First-principles data

- tetragonal gadolinium oxytelluride [No. 139]: WC largest spin moment on one atom 6.875 μB
- monoclinic SrCrGe3O9 [No. 9]: r²SCAN largest spin moment on one atom 2.060 μB
- monoclinic Li2V3InO8 [No. 12]: PBE+U largest spin moment on one atom 1.850 μB
- orthorhombic CrAgSi [No. 62]: GGA-PBE largest spin moment on one atom 3.010 μB
- CdMnSe2 [Cm]: DFT-LDA largest spin moment on one atom 3.977 μB
- monoclinic lithium iron(III) diphosphate [No. 4], FM state: GGA-PBE (remark: doubtful) largest spin moment on one atom 4.078 μB; vs measured: LiFeP2O7 (P21): ordered moment = 4.6 μB (for Fe, at 1.5 K)
- westerveldite (iron monoarsenide), under biaxial strain of -2.4% in the (010) plane: DFT-LDA (remark: doubtful: the smearing may have much effect on the result) largest spin moment on one atom 0.539 μB; vs measured: unstrained FeAs (MnP type, Pnma): ordered moment = 0.5 μB (for Fe, double-helical spin order)
- monoclinic Sb2RuFeO6 [No. 12], P = 10 GPa: GGA-PBE (remark: doubtful) largest spin moment on one atom 1.960 μB
- orthorhombic NaV2O5 [No. 63]: PBE+U largest spin moment on one atom 0.645 μB
- hexagonal Mn2STe [No. 187]: PBE+D2 largest spin moment on one atom 3.889 μB
- vanadyl molybdate, 2D form, -1% in-plane uniaxial strain perpendicular to the shortest lattice vector: r²SCAN (remark: doubtful) largest spin moment on one atom 0.630 μB
- NiAs-type MnSe [P63/mmc]: r²SCAN largest spin moment on one atom 4.326 μB
- monoclinic RhPt3O8 [No. 10]: vdW-DF2 largest spin moment on one atom 0.400 μB
- CdNiCl4, sheet: PBEsol+U largest spin moment on one atom 1.729 μB
- Na2Tl3MnF9 [Pmc21]: r²SCAN largest spin moment on one atom 2.820 μB
- Cs3Cr5O9 [P31m]: PBE+U largest spin moment on one atom 3.110 μB